DFT results

At the GAM level, Ti2PtAl3 (space group P63/mmc) shows a volume of 15.5 A^3/atom.
According to GGA-PBEsol, hexagonal V₄InAlC₂ (space group P6̄m2) has a volume of 12.4 A^3/atom.
At the GGA-PBEsol level, cubic Cs₂PbCrCl₆ (space group Fm3̄m) (non-spin-polarized) shows a volume of 27.8 A^3/atom.
According to HSE, cubic Pt₃Si (space group Pm3̄m) has a volume of 14.5 A^3/atom.
At the GGA-PBEsol level, tetragonal YbSrTi₂O₆ (space group I4̄2m) (under 4 GPa pressure) shows a volume of 11.0 A^3/atom.
According to r2SCAN+D3(BJ), Ti2PtSe6 (space group C2/m) has a volume of 22.4 A^3/atom.
According to r²SCAN, Ca3Au2AgTl3 (space group P-62m) (-1.5% biaxial strain in the (0001) plane) has a volume of 24.2 A^3/atom.
At the GGA-PBEsol level, orthorhombic Ti₆RhCu (space group Cmmm) shows a volume of 15.3 A^3/atom.
At the MACE-MPA-0 (machine-learned potential) level, CoIrGe2 (space group P21) (-0.8% uniaxial strain along [001]) shows a volume of 13.8 A^3/atom.
According to SevenNet-l3i5 (machine-learned potential), Li2AuSb (space group F-43m) (+1.5% uniaxial strain along [110]) has a volume of 18.2 A^3/atom. As measured, unstrained Li2AuSb (F-43m) has a volume of 16.71 Å³/atom (diffraction).
At the r²SCAN level, GeTeF6 (space group R-3) (at 10 GPa) shows a volume of 13.0 A^3/atom.
At the PET-OMAD-S (machine-learned potential) level, monoclinic Cd₂HgMg₂S₄Se (space group C2) (ordered C2 structure with 61% unlike-atom pairs) shows a volume of 19.6 A^3/atom.